Calculated properties

crystal; symmetry; case; theory; remark; result; measured
HfCuSiAs; P4/nmm; -; r²SCAN; -; "lattice constant a 3.622 Å; lattice constant c 9.671 Å"; a = 3.634, c = 9.601 Å
gas-phase reaction AlCl2(acac) → AlCl2 + acac; -; acac: acetylacetonato; a collision-limit estimate on PBE0-D3(BJ); not checked against measurements; "log10 of an upper bound on the high-pressure rate constant in s⁻¹ (200 °C) -41.7; log10 of an upper bound on the high-pressure rate constant in s⁻¹ (300 °C) -30.7; log10 of an upper bound on the high-pressure rate constant in s⁻¹ (400 °C) -23.1"; -
gas-phase reaction between SiCl₄ and atomic H yielding SiCl₃ and HCl by abstraction; -; -; ωB97X-D3(BJ); -; "reaction entropy at 298 K and 1 bar 60.8 J/(mol K); zero-point contribution to the reaction enthalpy 11.7 kJ/mol"; -
gallium nitride (GaN); P6₃mc; B4 structure, uniaxial strain εzz with z ⊥ (0001), εxx = εyy = 0; r²SCAN; -; strain energy (at 15% tensile strain) 237.3 meV/atom; -
wurtzite zinc oxide; -; Kᵢ, chemical potentials referenced to the elemental phases; rev-vdW-DF2 with HSE06 band edges; "a lower state may be missing; not checked against measurements"; "formation energy with Fermi level in mid gap 1.95 eV; most stable charge with Fermi level in mid gap 1 e"; -
bond-breaking step that turns adsorbed AlHCl2 into adsorbed AlCl2 plus hydrogen adatom on Al/Ni-terminated NiAl(110); -; -; RPBE//rev-vdW-DF2; -; "activation barrier from the adsorbed reactant 0.05 eV; energy of the transition state relative to the gas-phase reactant -1.12 eV"; -
free pair of neutral nitrogen and calcium atoms; -; lowest state identified, atoms colliding head-on, vs. initial relative kinetic energy; scalar-relativistic LDA; "not checked against measurements; the basis may hold a barely bound electron too tightly"; distance of closest approach (at 300 eV) 0.542 Å; -
single Hf adatom on monolayer MoS₂; -; -; HSE06//r2SCAN+rVV10; "the same calculation in r2SCAN+rVV10 missed its lab check on barriers; the adatom is metastable, as it's lower once it enters or rearranges the surface; it may sink or react before it hops; assumes that the spin changes freely along the path"; hopping diffusion barrier in the easiest direction 0.810 eV; -
amorphous SiOCN with 11% H (modelled as Si40O40N18C10H14); -; reaction Si-N + HCl → Si-Cl + H-N of one molecule with one Si-N bond, at one 1.69 Å bond picked for a low transition state, with the attacked Si bonded to 2 O and 2 N, and the leaving N to 1 H and 2 Si at angles of 117° and 135° to the bond, at the transition state; r2SCAN+rVV10; "the glass is a bond-switching model; the highest of 2 saddles; the attacked bond doesn't fully break; a higher saddle may lie on the way"; "Bader charge of the attacked Si 3.13 e; Bader charge of the leaving N -1.74 e; Bader charge of the molecule's Cl -0.74 e; Bader charge of the transferred H 0.44 e"; -
electron-induced loss of a singly charged chlorine cation from gas-phase ScFCl₂ leaving neutral ScFCl and 2 free electrons; -; -; CCSD(T)//ωB97X-D3(BJ); not checked against measurements; thermochemical threshold energy at 0 K 18.23 eV; -
clean rutile TiO₂(110) surface after O → 2 F exchange at 7.8 O sites per nm²; -; periodic surface cell, 1.15 nm² in area; r2SCAN+rVV10; "a rebuilt layer, which a real surface needn't reach; sensitive to the slab's thickness"; "highest occupied level of the slab's upper half (relative to vacuum) -9.08 eV; lowest unoccupied level of the slab's upper half (relative to vacuum) -6.46 eV"; -
gas-phase dissociative ionization e⁻ + InMe(SiMe3) → In(SiMe3)⁺ + CH3 + 2 e⁻; -; -; B2GP-PLYP-D3(BJ)//ωB97X-D3(BJ); not checked against measurements; thermochemical threshold energy at 0 K 7.58 eV; -